Calculated properties

With PBEsol, we obtain for NbZn3Pt4 (I4/mmm) an atomic volume of 14.7 A^3/atom.
Calculations on trigonal Lu₃Sb₂S (P3̄m1, #164) with HSE06 yield an atomic volume of 25.2 A^3/atom.
With PBEsol, we obtain for orthorhombic Bi₂GeO₅ (Cmc2₁, #36) ((100)-plane biaxial strain: -0.75%) an atomic volume of 14.3 A^3/atom. Experiment gives unstrained Bi2GeO5 (Cmc21) a volume of 14.46 Å³/atom (diffraction).
With r2SCAN, we obtain for La2SbTe (R-3m) an atomic volume of 34.8 A^3/atom.
Calculations on Ta4ZrRh (P4/mmm) with r2SCAN+SOC yield an atomic volume of 18.0 A^3/atom.
With HSE06, we obtain for Cr5MoSi2 (P-4m2) an atomic volume of 11.6 A^3/atom.
Calculations on trigonal AcScTeO₆ (P312, #149) (uniaxially strained by -2% along [0001]) with r2SCANh yield an atomic volume of 14.5 A^3/atom.
With r2SCAN, we obtain for B3 beryllium sulfide ((110)-plane biaxial strain: -1.5%) an atomic volume of 14.1 A^3/atom.
Calculations on KRb3AuICl2 (Pm) with CAM-B3LYP yield an atomic volume of 41.1 A^3/atom.
With PET-OMat-S+D3(BJ) (machine-learned potential), we obtain for monoclinic BiSeI (bismuth selenoiodide) (P2₁/m, #11) an atomic volume of 34.6 A^3/atom. In the lab, BiSeI (Pnma) shows a volume of 32.34 Å³/atom (293 K, diffraction).
Calculations on Mg3HgRhNi (C2) with HISS yield an atomic volume of 17.9 A^3/atom.
Calculations on orthorhombic Al₂BiSbO₈ (Immm, #71) with MACE-MPA-0 (machine-learned potential) yield an atomic volume of 11.1 A^3/atom.
Calculations on GaAl5P6 (P-4m2) with r2SCAN+rVV10 yield an atomic volume of 20.3 A^3/atom.
Calculations on hexagonal Be₅Ti (P6/mmm, #191) with PBEsol yield an atomic volume of 9.3 A^3/atom.
Calculations on double perovskite LiLa₂NbO₆ with r2SCAN+rVV10 yield an atomic volume of 12.7 A^3/atom.
Calculations on orthorhombic InAl₆P₇ (Imm2, #44) with PBEsol yield an atomic volume of 21.1 A^3/atom.
Calculations on tetragonal Fr₃LaF₆ (I4/m, #87) with BEEF-vdW yield an atomic volume of 28.7 A^3/atom.
With PBEsol, we obtain for monoclinic Al₃PAsSb (Cm, #8) (under 0.5 GPa pressure) an atomic volume of 23.8 A^3/atom.
Calculations on tetragonal ScRhAu₂ (P4/mmm, #123) (uniaxially strained by -3% along [110]) with MS2 yield an atomic volume of 16.1 A^3/atom.
Calculations on tetragonal NiPtAl₂ (P4/mmm, #123) (uniaxially strained by +0.8% along [001]) with SevenNet-l3i5 (machine-learned potential) (remark: doubtful: it relaxed to a cell whose proportions differ from the given one's by over 8%) yield an atomic volume of 13.5 A^3/atom.
With MS1, we obtain for rock-salt calcium oxide (Fm3̄m, #225) an atomic volume of 14.2 A^3/atom. Experimentally, it has a volume of 13.92 Å³/atom (298 K, diffraction).
Calculations on tetragonal In₂Al₂AsSb₃ (P4̄m2, #115) with PBEsol yield an atomic volume of 30.2 A^3/atom.
Calculations on monoclinic TaWRu₄Ir₂ (C2/m, #12) with rVV10 yield an atomic volume of 15.1 A^3/atom.
Calculations on cubic TiTaNb₂ (F4̄3m, #216) with r2SCAN yield an atomic volume of 17.7 A^3/atom.